First-principles data

Q: What does r2SCAN+U give for RbMnO2 (P-1) (remark: without LO-TO splitting)?
A: The highest phonon wavenumber at q = 0 (without LO–TO splitting) is 643 cm⁻¹.

Task: estimate the r2SCAN result for AgMgRuF6 (P-31c) (remark: without LO-TO splitting).
Answer: highest phonon wavenumber at q = 0 (without LO–TO splitting) 559 cm⁻¹

Task: estimate the r2SCAN result for D019 Fe3Sn (P63/mmc) (remark: without LO-TO splitting).
Answer: highest phonon wavenumber at q = 0 (without LO–TO splitting) 266 cm⁻¹

Task: estimate the r2SCAN result for Ba4Al5 (P63/mmc) (remark: without LO-TO splitting).
Answer: highest phonon wavenumber at q = 0 (without LO–TO splitting) 288 cm⁻¹

Task: estimate the r2SCAN result for Ba3Cu2O4F2 (I4/mmm) (remark: without LO-TO splitting).
Answer: highest phonon wavenumber at q = 0 (without LO–TO splitting) 488 cm⁻¹

Q: What does PBEsol+U give for BaCoF4 (Cc) (remark: without LO-TO splitting)?
A: The highest phonon wavenumber at q = 0 (without LO–TO splitting) is 472 cm⁻¹.

Task: estimate the r2SCAN+U result for Sr3CoTi2O9 (P-3m1) (remark: without LO-TO splitting).
Answer: highest phonon wavenumber at q = 0 (without LO–TO splitting) 825 cm⁻¹

Q: What does r2SCAN give for SrCaHf2O6 (Imm2) (remark: without LO-TO splitting)?
A: The highest phonon wavenumber at q = 0 (without LO–TO splitting) is 816 cm⁻¹.

Task: estimate the PBEsol+U result for spinel cobalt chromite (Fd-3m) (remark: without LO-TO splitting).
Answer: highest phonon wavenumber at q = 0 (without LO–TO splitting) 664 cm⁻¹
In the lab, it shows a highest zone-centre phonon of 687.6 cm⁻¹ (single crystal, 300 K, Raman).

Task: estimate the r2SCAN result for ZnAl2GeN4 (I-42m) (remark: without LO-TO splitting).
Answer: highest phonon wavenumber at q = 0 (without LO–TO splitting) 747 cm⁻¹

Task: estimate the r2SCAN result for GaAl3As4 (P-43m) (remark: without LO-TO splitting).
Answer: highest phonon wavenumber at q = 0 (without LO–TO splitting) 380 cm⁻¹

Task: estimate the r2SCAN+rVV10 result for Ga2I3 (P21/c) (remark: without LO-TO splitting).
Answer: highest phonon wavenumber at q = 0 (without LO–TO splitting) 291 cm⁻¹

Q: What does r2SCAN+U give for K2Li3FeO4 (P21/c) (remark: without LO-TO splitting)?
A: The highest phonon wavenumber at q = 0 (without LO–TO splitting) is 682 cm⁻¹.

Q: What does r2SCAN give for Ag6PtF12 (R-3) (remark: without LO-TO splitting)?
A: The highest phonon wavenumber at q = 0 (without LO–TO splitting) is 551 cm⁻¹.

Q: What does r2SCAN+rVV10 give for Ba2BiSb2 (Immm) (remark: has imaginary modes; without LO-TO splitting)?
A: The highest phonon wavenumber at q = 0 (without LO–TO splitting) is 127 cm⁻¹.

Q: What does r2SCAN give for CaZrTeO6 (P-31c) (remark: without LO-TO splitting)?
A: The highest phonon wavenumber at q = 0 (without LO–TO splitting) is 689 cm⁻¹.